According to PET-OMat-S (machine-learned potential), CrCuK₄S₄ (I222) has a lowest optical-branch frequency at the BZ center (negative for an imaginary mode) of 53.40 1/cm.

According to PBE+D3(BJ), MoS₄Sn (Cm) (under uniaxial strain of +1.6% in the [010] direction) has a volume of 19.8 A^3/atom.

According to CHGNet 0.3.0 (machine-learned potential), Al₂B₂BaO₇ (R32) ((0001) plane strained biaxially by +1.5%) has a volume of 15.5 A^3/atom.

According to PBE+D3(BJ), MoReS₃Se (P3m1) has a lattice parameter a of 3.137 Å, a unit-cell parameter c of 12.34 Å, a calculated density of 7.219 g/cm3, a ⟨dNN⟩ of 2.417 Å, a shortest Re–X distance (X in the first shell) of 2.361 Å and a maximum first-shell bond length around rhenium of 2.583 Å.

At the MACE-MPA-0 (machine-learned potential) level, AlCu₂GaSe₄ (I4̄) (under uniaxial strain of -1% in the [001] direction) shows a ΔE vs. the undeformed cell of 0.298 meV per atom and a uniaxial normal stress (compression negative) of -0.416 GPa.

At the GGA-PBE level, Fe₃Pd₃Pt₂ (P4̄m2) shows a volume of 14.4 A^3/atom.

At the PBE+D3(BJ) level, MoSe₆SnTa (P3m1) (at 4 GPa) shows a volume of 20.4 A^3/atom.

According to GGA-PBE, CSiV₂ (P4/mmm) has a calculated energy band gap of 0.00 eV.

According to PBE+U, Ag₂Fe₃O₆Pb₂ (C2/m) has a formation energy per atom of -0.93 eV atom⁻¹.

According to GGA-PBEsol, In2GaAlO6 (P-6m2) (remark: doubtful) has a directionally averaged hole effective mass (harmonic mean) of 1.780 m_0.

According to PBE+D3(BJ), W3MoS7Se (P3m1) (-1.5% uniaxial strain along [1-100], other dimensions held) has a ⟨dNN⟩ of 2.405 Å, a shortest S–X distance (X in the first shell) of 2.383 Å and a maximum first-shell bond length around sulfur of 2.409 Å.

At the GGA-PBE level, zincblende copper monochloride (F4̄3m) shows an electron band mass of 0.22 m_0. Experiment gives it an electron mass of 0.43 m_e.

At the AM05 level, CsCl-type lithium auride (Pm3̄m) shows a volume of 14.4 A^3/atom.

At the LAK level, Ti4Co7Ge6 (Im-3m) shows a calculated energy band gap of 0.00 eV.

According to GGA-PBE, BaINSr (R3m) has a lowest optical-branch frequency at the BZ center (negative for an imaginary mode) of 55.56 1/cm.

According to r²SCAN, sodium magnesium trifluoride (Cmcm) (relaxed from Cmcm) has a volume of 10.9 A^3/atom. As measured, NaMgF3 (Pnma) has a volume of 11.21 Å³/atom (200 K, diffraction).

At the rigid-ion Morse (force field) level, Ge₂O₈SiZr (Immm) shows a volume of 10.1 A^3/atom.

At the GGA-PBEsol level, O₆SbScZn₂ (Fm3̄m) shows a calculated energy band gap of 0.00 eV.

At the GGA-PBE level, C₂Ge₅Si (R3m) (+2% biaxial (0001) strain at constant perpendicular cell length) shows a ΔE vs. the undeformed cell of 8.637 meV per atom and a ⟨σ∥⟩ (tension positive) of 3.849 GPa.

According to PET-MAD-S 1.6 (machine-learned potential), hafnium(IV) silicate (R3̄m) has a volume of 22.9 A^3/atom. Experimentally, HfSiO4 (I41/amd) has a volume of 10.73 Å³/atom (diffraction).

At the LDA level, zirconium(IV) oxide (Pbcn) shows a directionally averaged hole effective mass (harmonic mean) of 2.378 m_0.

According to MACE-MPA-0 (machine-learned potential), K2NiF4-type HfO₄Sr₂ ((100) plane strained biaxially by -0.8%) has a volume of 15.3 A^3/atom.

At the PBE+D3(BJ) level, Se₄Te₄TiW₃ (Pmm2) shows a formation energy per atom of -0.41 eV atom⁻¹.

At the SevenNet-0 (machine-learned potential) level, Al2O3 (R-3) shows a bulk modulus K of 187 GPa. Measurements on Al2O3 (corundum, R-3c) find a bulk modulus of 257 GPa (298 K, isothermal, K' fixed at 4).